Simulation summary

full-Heusler Fe₂MnGe by vdW-DF-cx => magnetization M 0.75 μB per atom [measured: Fe2MnGe (hexagonal DO19, P63/mmc): saturation moment per atom = 1.255 μB (5 K, vibrating sample magnetometry)]
SnCdK₂S₄ (I4̄2m), +1.5% biaxial strain in the (110) plane by r2SCAN meta-GGA => frequency of the lowest Γ-point optical mode (negative values denote imaginary frequencies) 63.89 cm⁻¹, average ε∞ 4.446, n∞ (orientational average) 2.108
AgPt₂Ir (Pmmm) by DFT (PBEsol) => cell volume per atom 15.1 Å^3/atom
Zn₂BeMgO₄ (P3m1) by HSE06 hybrid DFT => calculated direct band gap 3.601 eV
ordered Cd₀.₅Mg₀.₅S (P4/mmm) by AFQMC => E_coh per atom 3.350 eV/atom
K2NaSb (F-43m) by MACE-MPA-0 (machine-learned potential) => polycrystalline longitudinal sound velocity 2.757 km s⁻¹, speed of sound (shear waves, polycrystal) 1.495 km s⁻¹, ΘD (elastic) 155.2 K
ordered Sr₀.₅Ca₀.₅SnO₃ (Amm2) by DFT (PBEsol) => average ε∞ 4.362, n∞ (orientational average) 2.089
L12 Ir₃Ti, +2% biaxial strain in the (111) plane by MS2 => cell volume per atom 14.5 Å^3/atom [measured: unstrained Ir3Ti (Pm-3m): volume = 14.21 Å³/atom (diffraction)]
ZnPInS₄ (Imma) by PET-MAD-S 1.6+D3(BJ) (machine-learned potential) (remark: without LO-TO splitting) => highest Γ-point phonon frequency 372 cm⁻¹
Pb6HgSe7 (I4/mmm) by GFN1-xTB (tight binding) => frequency of the lowest Γ-point optical mode (negative values denote imaginary frequencies) 12.38 cm⁻¹
AgCuMgSnTe4 (I-4) by DFT (PBEsol) => frequency of the lowest Γ-point optical mode (negative values denote imaginary frequencies) 33.93 cm⁻¹
MoTaGe₂Si₂ (Amm2) by PBEsol+DMFT => largest persistent d-electron local moment in the paramagnet 0.108 μ_B, max. d-shell μ_inst 1.728 μ_B, quasiparticle mass enhancement factor m*/mb 1.045
BaAsO₃ (Fm3̄m) by DFT (PBEsol) => speed of sound (shear waves, polycrystal) 3.479 km s⁻¹, ΘD (elastic) 491.5 K
Na2MgZrSe4 (P2/m) by r2SCAN meta-GGA => length of lattice vector a 6.820 Å, b 3.936 Å, c-axis length 7.235 Å, calculated density 4.298 g/cc, average nearest-neighbour interatomic distance 2.770 Å, conventional-cell β 108.2 degrees
ordered Cd₀.₆Hg₀.₄Se (R3m), +1% biaxial strain in the (10-10) plane, other dimensions held by DFT (PBEsol) => frequency of the lowest Γ-point optical mode (negative values denote imaginary frequencies) 18.96 cm⁻¹
AgTiSc (P4/nmm) by r2SCAN meta-GGA => ρph(300 K) in the ab plane 40.60 μΩ·cm, c-axis electron-phonon resistivity at 300 K 73.30 μΩ·cm, dimensionless electron–phonon coupling λel-ph 0.616, electronic mean free path ℓ at 300 K 3.062 nm
K3NaC4N4 (Fmm2) by MS2 => calculated E_gap 5.82 eV
CdPd₂Pt (P4/mmm) by DFT-LDA => density of states N(E) averaged over approximately EF ± 0.2 eV 0.885 states/eV per atom, avg. Fermi velocity vF 3.841 10⁵ m/s, GH 51.21 GPa, E_VRH 141.9 GPa, C11 249.7 GPa, C12 172.1 GPa
ordered Hf₀.₂₅Zr₀.₇₅N (Pm3̄m) by r2SCAN meta-GGA => density of states N(E) averaged over approximately EF ± 0.2 eV 0.320 states/eV per atom
La2PtMgN (P4/mmm) by HSE06 hybrid DFT => calculated E_gap 0.00 eV
ScNa₃O₃ (Pm3̄m) by r2SCAN meta-GGA => calculated E_gap 2.65 eV
AlYF₆ (Fm3̄m) by HSE06 hybrid DFT => calculated E_gap 9.56 eV
Zn₄Ag₂Rh (I4/mmm) by HSE06 hybrid DFT (remark: doubtful: it includes the strain energy of another functional's geometry) => heat of formation -0.20 eV/atom
LaPdGa (Imm2) by PET-OMat-S (machine-learned potential) => cell volume per atom 22.5 Å^3/atom
AlScSi₂O₇ (C2) by MACE-MPA-0 (machine-learned potential) => GH 73.67 GPa, E_VRH 192.7 GPa, ν_VRH 0.307, polycrystalline longitudinal sound velocity 8.870 km s⁻¹, speed of sound (shear waves, polycrystal) 4.676 km s⁻¹, ΘD (elastic) 705.1 K
Hf2Zr2C (P-3m1) by HSE12s (remark: without LO-TO splitting) => highest Γ-point phonon frequency 580 cm⁻¹
Zn₂MgO₃ (Immm) by DSH => calculated direct band gap 2.931 eV [measured: Zn2MgO3 (alloy, P63mc): band gap = 3.99 eV (film, optical transmission)]
AlY₃Sc₂N₆ (Cmmm) by r2SCAN meta-GGA => cell volume per atom 12.7 Å^3/atom
Nb2Mo4RuPt (Pmmm) by HSE06 hybrid DFT (remark: doubtful: it includes the strain energy of another functional's geometry) => heat of formation -0.11 eV/atom
Ti₂N₂Se (P3̄m1), on the lattice of Hf2N2Se by HSE06 hybrid DFT => calculated E_gap 0.00 eV
KSbTe₂ (C2/c) by PET-MAD-S 1.6 (machine-learned potential) => frequency of the lowest Γ-point optical mode (negative values denote imaginary frequencies) 18.31 cm⁻¹
ordered InP₀.₇₅Sb₀.₂₅ (R3m) by optPBE-vdW (remark: without LO-TO splitting) => highest Γ-point phonon frequency 298 cm⁻¹